Simulation summary

Crystal  Space group  Case  Functional  Remark  Result  experiment
wurtzite MgS  P63mc, #186  -  r2SCAN meta-GGA  -  volume per atom 23 Å^3/atom  MgS (Fm-3m): volume = 17.61 Å³/atom (diffraction)
H3PO4  Cm, #8  -  HSE06+D3  -  lattice parameter a 6.117 Å; unit cell dimension b 6.255 Å; cell length c 4.494 Å; mass per unit volume 2.130 g/cm³; average nearest-neighbour interatomic distance 1.104 Å; conventional unit-cell parameter β 117.3 degrees  H3PO4 (monoclinic, P21/c): density = 1.99 g/cm³ (single crystal, 298 K, X-ray lattice constants)
LaAlP2O6  R-3m, #166  under 15 GPa  r2SCAN meta-GGA  doubtful  electron band mass 2.99 mₑ  -
FeNb2S6  Cm  +1.6% uniaxial strain along [010]  HSE06+D3  doubtful  hole effective mass mh* harmonically averaged over directions 2.056 mₑ  -
TiZr3S6Se2  R-3m, #166  -  LAK  doubtful: it includes the strain energy of another functional's geometry  ΔEf -1.6 eV atom⁻¹  -
ScHI2  R3m, #160  +3% [1-100]/[0001] shear strain  rVV10  doubtful  electron band mass 1.07 mₑ  -
Pt2Ni3In4  P3m1, #156  -  MACE-MPA-0 (machine-learned potential)  -  ΔEf -0.2 eV atom⁻¹  -
ordered SrTe0.8Se0.2  C2/m, #12  -  HSE06 hybrid DFT  -  mass per unit volume 4.718 g/cm³; average nearest-neighbour interatomic distance 3.264 Å; lattice parameter a 15.52 Å; unit cell dimension b 4.673 Å; cell length c 11.46 Å; conventional unit-cell parameter β 119.5 degrees  -
Li4FeN2  Immm  -  r2SCAN meta-GGA  doubtful: this method may have relaxed the cell to another structure than the given one  volume per atom 12 Å^3/atom  -
Y4CoRhPd  P2/m, #10  -  DFT (PBEsol)  -  elastic-constant Debye temperature TD 264.2 K  -
CaYCo2Al  Imm2  -  DFT (PBEsol)  -  B0 86 GPa  -
Li2CAs2  I4/mmm, #139  -  DFT (PBEsol)  doubtful  hole effective mass mh* harmonically averaged over directions 0.194 mₑ  -
Pd6CoAl2  Fmmm, #69  -  SevenNet-0 (machine-learned potential)  doubtful: it relaxed to a cell whose proportions differ from the given one's by over 8%  ΔEf -0.5 eV atom⁻¹  -
SbAs7O12  P1  -  DD-r2SCANH  -  calculated band gap 4.5 eV  -
Sc5RhZn4  P4/mmm, #123  -  SevenNet-l3i5 (machine-learned potential)  -  isotropic shear modulus μ (Hill approximation) 26.04 GPa; polycrystalline Young's modulus (Hill) 70.47 GPa; C11 106.9 GPa; C12 66.67 GPa; C13 69.05 GPa; C33 97.27 GPa  -
Ge2S5  C2/m, #12  -  BLYP  doubtful: it includes the strain energy of another functional's geometry  ΔEf 0.1 eV atom⁻¹  -
LiHfPtGa  F-43m, #216  -  r2SCAN meta-GGA  -  volume per atom 15 Å^3/atom  -
CrTiSiC3  P3m1  -  DFT (PBEsol)  -  minimum optical phonon frequency ω_min at the Γ point (imaginary modes negative) 81.84 cm-1  -
Ag4CdHgSn2S4Se4  P1, #1  under 2 GPa  HSE06 hybrid DFT  -  volume per atom 26 Å^3/atom  -
Ag2SiTe3  Cm, #8  -  WC  doubtful: it includes the strain energy of another functional's geometry  ΔEf 0.1 eV atom⁻¹  -
Ca3HfZrO7  I4mm, #107  lattice fixed to that of Ca3HfTiO7  r2SCAN meta-GGA  -  average nearest-neighbour interatomic distance 2.088 Å; average nearest-neighbor distance at the 6-coordinate Zr site 2.007 Å  -
Sc3Ag2In  P4/mmm  -  PET-OMat-S (machine-learned potential)  without LO-TO splitting  ω_max(Γ) 195 cm-1  -
ordered In0.5Al0.5P  P-4m2, #115  uniaxial [001] strain of +2%  DFT (PBEsol)  -  calculated minimum direct band gap 1.588 eV  In0.5Al0.5P (alloy, F-43m): smallest direct gap = 2.69 eV (film, 5 K)
Ba2LuScAu2Te6  C2/m, #12  -  HSE06 hybrid DFT  -  calculated band gap 1.0 eV  -